DFT results

According to r2SCAN+rVV10, C7H5Br2O2Re (P21/m) has an atomic volume of 13.4 Å³/atom. When it is measured, the volume is 14.30 Å³/atom (296 K, diffraction).

At the r2SCAN level, Ga6Pd4Ba (P-6m2) shows an atomic volume of 17.9 Å³/atom.